rhombohedral ordered Cs1.5Rb0.5H (R-3m); r2SCAN+rVV10; enthalpy of formation: -0.14 eV atom⁻¹
tetragonal Be1 Cd2 Mg1 S4 (I-4); hybrid DFT (HSE06); enthalpy of formation: -1.05 eV atom⁻¹
tetragonal Al1 Ir2 Zr1 (P4/mmm); DFT (r2SCAN); enthalpy of formation: -0.95 eV atom⁻¹
monoclinic O13 Ti4 W1 Zr1 (C2/m); r2SCAN+rVV10; enthalpy of formation: -3.18 eV atom⁻¹
trigonal Hf2 N1 Pt2 (P-3m1); DFT (r2SCAN); enthalpy of formation: -1.14 eV atom⁻¹
orthorhombic Ba1 Cu4 Se3 (Cmcm); r2SCANh; enthalpy of formation: -0.78 eV atom⁻¹
Ba3Rh2O9 (R-3c); DFT (r2SCAN); enthalpy of formation: -1.80 eV atom⁻¹
Mg4TeSe3 (P-6m2); DFT (r2SCAN); enthalpy of formation: -1.31 eV atom⁻¹
rhombohedral Hg2 N3 Zr4 (R-3m); DFT-PBEsol; enthalpy of formation: -1.36 eV atom⁻¹
triclinic Ca23 O48 Po1 W7 Zr1 (P-1); r2SCANh; enthalpy of formation: -2.99 eV atom⁻¹
rhombohedral Mg6 O9 V2 (R-3); DFT (r2SCAN); enthalpy of formation: -2.84 eV atom⁻¹
Pb12Ti11TcO35F (P4mm); DFT (r2SCAN); enthalpy of formation: -2.46 eV atom⁻¹
orthorhombic Hg1 La1 Pt4 (Cmmm); DFT (r2SCAN); enthalpy of formation: -0.72 eV atom⁻¹
triclinic Cd1 Na3 O5 Sb1 (P-1); DFT (r2SCAN); enthalpy of formation: -1.74 eV atom⁻¹
tetragonal Cs1 Ni25 Sn5 Te10 (P4/mmm); r2SCAN+rVV10; enthalpy of formation: -0.24 eV atom⁻¹
rhombohedral C12 Hf3 V11 (R-3); DFT (r2SCAN); enthalpy of formation: -0.65 eV atom⁻¹
CsZnP (P-6m2); DFT (r2SCAN); enthalpy of formation: -0.54 eV atom⁻¹
MgAuIn (F-43m); DFT-PBEsol; enthalpy of formation: -0.41 eV atom⁻¹
cubic Ca3 Se4 Sn1 (Pm-3m); r2SCAN+rVV10; enthalpy of formation: -1.86 eV atom⁻¹
rhombohedral Cr1 O6 Sc3 (R-3); r2SCANh; enthalpy of formation: -3.56 eV atom⁻¹
monoclinic Li2 O2 Pb1 (C2/c); DFT (r2SCAN); enthalpy of formation: -1.63 eV atom⁻¹
ZnGa14GeN16 (P-42m); r2SCANh; enthalpy of formation: -0.62 eV atom⁻¹
tetragonal Ba3 O7 Ti2 (I4/mmm); r2SCAN+U; enthalpy of formation: -3.35 eV atom⁻¹
orthorhombic As4 Be1 Si3 Ta4 (Amm2); DFT (r2SCAN); enthalpy of formation: -0.50 eV atom⁻¹
cubic Se2 Si1 (I-43m); DFT (r2SCAN); enthalpy of formation: -0.49 eV atom⁻¹; vs experiment: Se2 Si1 (phase not stated): formation enthalpy = -177.6 kJ/mol (single crystal, 298.15 K, fluorine combustion calorimetry)
monoclinic ordered Hf0.5Ti0.5O2 (P2/c); DFT (r2SCAN); enthalpy of formation: -3.54 eV atom⁻¹; vs experiment: HfTiO4 (orthorhombic alpha-PbO2 type, disordered, Pbcn): formation enthalpy = -2034 kJ/mol (powder, 298 K, oxide-melt solution calorimetry with tabulated oxide enthalpies)
hexagonal F8 K3 Ta1 (P63mc); DFT (r2SCAN); enthalpy of formation: -3.40 eV atom⁻¹
LiRh3Ga2 (Cmmm); DFT (r2SCAN); enthalpy of formation: -0.64 eV atom⁻¹
orthorhombic Ag1 Hg1 (Pmma); DFT (r2SCAN); enthalpy of formation: 0.05 eV atom⁻¹
CrVO4-type InPO4 (Cmcm); DFT (r2SCAN); enthalpy of formation: -2.25 eV atom⁻¹
monoclinic S2 Si1 (P21/c); r2SCAN+D4; enthalpy of formation: -0.75 eV atom⁻¹; vs experiment: S2 Si1 (Ibam): formation enthalpy = -250 kJ/mol (298 K, thermochemical tables)
tetragonal Ge2 Re2 W5 (I4/mmm); DFT (r2SCAN); enthalpy of formation: 0.10 eV atom⁻¹